Calculations on Pb4V2O4(Se2O5)(SeO3)4 (Fdd2) with optB88-vdW yield an atomic volume of 15.2 Å^3/atom. Experimentally, it has a volume of 15.07 Å³/atom (296 K, diffraction). Calculations on hexagonal LaBr3 (P63/m) with PET-OMat (a learned potential that was trained on PBE), at its own relaxed structure and not DFT's yield an atomic volume of 32.3 Å^3/atom. In the lab, LaBr3 (P63/m) shows a volume of 30.98 Å³/atom (diffraction). Calculations on Cr3Si-type Mo3Al with B3LYP yield an atomic volume of 15.3 Å^3/atom. With r2SCANh, we obtain for 1T-ZrSe2 (P-3m1) an atomic volume of 26.9 Å^3/atom. Calculations on B11 TiAu with vdW-DF3-opt2 yield an atomic volume of 16.7 Å^3/atom. When TiAu (Pm-3m) is measured, the volume is 17.23 Å³/atom (diffraction). Calculations on niobium with optB86b-vdW yield an atomic volume of 17.8 Å^3/atom. Experiment gives it a volume of 18.56 Å³/atom (diffraction). With HSE06, we obtain for germanium an atomic volume of 23.0 Å^3/atom. When it is measured, the volume is 22.64 Å³/atom (298 K, diffraction). Calculations on mohite (dicopper tin trisulfide) with RPBE yield an atomic volume of 21.4 Å^3/atom. When Cu2SnS3 (Cc) is measured, the volume is 20.11 Å³/atom (diffraction). Calculations on Magnéli phase tetratitanium heptoxide with B3LYP yield an atomic volume of 10.9 Å^3/atom. In experiments on it, the volume is 10.57 Å³/atom (diffraction). Calculations on NaCl-type lithium hydride with AM05 yield an atomic volume of 8.0 Å^3/atom. In the lab, it shows a volume of 8.45 Å³/atom (diffraction). Calculations on ErSi (Cmcm) with r2SCAN+D4 yield an atomic volume of 20.7 Å^3/atom. In experiments on it, the volume is 20.52 Å³/atom (diffraction). Calculations on manganese phosphorus trisulfide (C2/m) with PBEsol yield an atomic volume of 20.1 Å^3/atom. With r2SCAN+D4, we obtain for zirconium nickel tin half-Heusler an atomic volume of 18.9 Å^3/atom. In experiments on ZrNiSn (F-43m), the volume is 18.91 Å³/atom (diffraction). Calculations on L21-Ni2TiAl with PBE yield an atomic volume of 12.8 Å^3/atom. Calculations on rutile MgF2 (P42/mnm) with MACE-MPA-0 (a learned potential that was trained on PBE), at its own relaxed structure and not DFT's yield an atomic volume of 11.4 Å^3/atom. Measurements on it find a volume of 10.87 Å³/atom (diffraction). Calculations on beta-manganese sulfide with PBE yield an atomic volume of 20.5 Å^3/atom. When it is measured, the volume is 21.95 Å³/atom (diffraction).